Simulation summary

crystal	symmetry	system	experimental value	theory	remark	result
Mn2Ni2SiGe	Pmc21	-	-	PBE	-	maximum local spin moment 2.900 μ_B
Fe3 Pb1 Sn1	R-3m	+1.8% shear strain between [0001] and [1-100]	-	SevenNet-l3i5 (machine-learned potential)	-	energy relative to the unstrained structure 0.403 meV/atom; τ 0.422 GPa
Cu2 In1 O4 Sc1	C2/m	-1.5% biaxial strain in the (001) plane	-	r²SCAN+D3(BJ)	-	computed energy gap 1.5 eV
N4 Si2 Zr1	R3m	-	-	r2SCAN	-	electron effective mass m* 0.85 m₀
NaBiS2	R-3m	-	-	SevenNet-l3i5 (machine-learned potential)	-	wavenumber of the lowest-lying optical phonon at the Brillouin zone centre (negative if imaginary) 75.78 cm⁻¹
Heusler FeCo2Si	-	-0.5% biaxial strain in the (001) plane	-	PBE	-	computed energy gap 0.0 eV
Hg1 Mg2 S3	P3m1	-	-	PBE	-	electron effective mass m* 0.16 m₀
Ni2Ge	P63/mmc	at 5 GPa	-	rVV10	-	computed energy gap 0.0 eV
TaNb2N3	Cm	-0.8% biaxial strain in the (001) plane	-	r2SCAN	-	unit-cell parameter a 7.638 Å; unit cell dimension b 2.925 Å; c 5.889 Å; mass density 10.55 g cm⁻³; mean NN distance 2.212 Å; shortest center-to-vertex distance in the Nb coordination polyhedron 2.209 Å
boron nitride	P63/mmc	+3.6% biaxial strain in the (0001) plane, other dimensions held	BN (hexagonal (layered), P63/mmc): smallest direct gap 6.42 eV (film, 300 K, photocurrent excitation spectroscopy)	optB88-vdW	-	computed Eg (direct) 3.098 eV
Fe2 Mn1	P-3m1	-	-	MEAM (force field)	-	average volume per atom 12 Å^3/atom
Cd1 Se1 Sn1 Te1	P3m1	on the lattice of CdZnSeTe	-	PBEsol	-	mean NN distance 2.548 Å; mean distance d_avg of the 4 nearest atoms from the Sn site 2.660 Å
Al1 As1 In1 P1	Pmm2	+3% biaxial strain in the (001) plane, other dimensions held	-	PET-OMat-S (machine-learned potential)	-	energy relative to the unstrained structure 18.49 meV/atom; average of the two in-plane principal stresses (tension taken as positive) 3.737 GPa
Ge1 Si2 Sn1	R3m	-3.6% biaxial strain in the (0001) plane, other dimensions held	-	PBEsol	-	mean density of states in a window of roughly ±0.2 eV centred on EF 0.152 states/eV per atom; mean Fermi velocity ⟨vF⟩ 4.836 10⁵ m/s; energy relative to the unstrained structure 34.78 meV/atom; average of the two in-plane principal stresses (tension taken as positive) -6.693 GPa
VRuSi	P-62m	-	-	PET-OMat-S (machine-learned potential)	-	wavenumber of the lowest-lying optical phonon at the Brillouin zone centre (negative if imaginary) 47.46 cm⁻¹
MgAl2CGe	P3m1	at 3 GPa	-	PET-MAD-S 1.6 (machine-learned potential)	-	average volume per atom 15 Å^3/atom
Ni1 Si3 Ti2	C222	-	-	PBE	-	computed energy gap 0.0 eV
As1 Ga1 In1 P1	R3m	+1.5% uniaxial strain along [0001]	-	GFN1-xTB (tight binding)	-	wavenumber of the lowest-lying optical phonon at the Brillouin zone centre (negative if imaginary) 37.00 cm⁻¹
In6 S1 Se5	-	2D sheet, -1% uniaxial strain along a shortest lattice vector	-	r2SCAN	-	in-plane transverse strain 0.286 %
Ga1 In1 N2	Cm	-0.75% biaxial strain in the (010) plane	-	PBEsol	-	maximum first-shell N–neighbour separation r_max 2.184 Å; (010) out-of-plane strain 0.600 %
SrZrTe6	-	sheet, +3.6% biaxial strain in its plane	-	r2SCAN	doubtful	work function Φ 4.8 eV
Li2NbBiO6	R3	-1.5% biaxial strain in the (0001) plane	-	PBEsol	-	(0001) out-of-plane strain 0.611 %
TaSi5C2Ge4	Pm	-	-	PBEsol	doubtful	mean density of states in a window of roughly ±0.4 eV centred on EF 0.276 states/eV per atom
2H-CuInO2	P63/mmc	-	-	PBE	-	mass density 6.137 g cm⁻³; mean NN distance 1.938 Å; unit-cell parameter a 3.360 Å; c 11.65 Å; minimum nearest-neighbour distance for Cu 1.846 Å